RbEuO2 (R-3m): calculated and measured properties

Lattice constant c. Calculations give 19.31 Å with PBEsol. Measurements give 19.53 Å (diffraction).

Lattice constant a. Calculations give 3.544 Å with PBEsol. In the lab it is 3.572 Å (diffraction).

Volume. Calculations give 18.49 Å³/atom with MS-PBEl, 17.55 Å³/atom with PBEsol, 18.47 Å³/atom with MACE-MPA-0 (machine-learned potential), 17.69 Å³/atom with r2SCAN+rVV10, 17.97 Å³/atom with r2SCAN and 18.42 Å³/atom with PBE. Measurements give 17.98 Å³/atom (diffraction).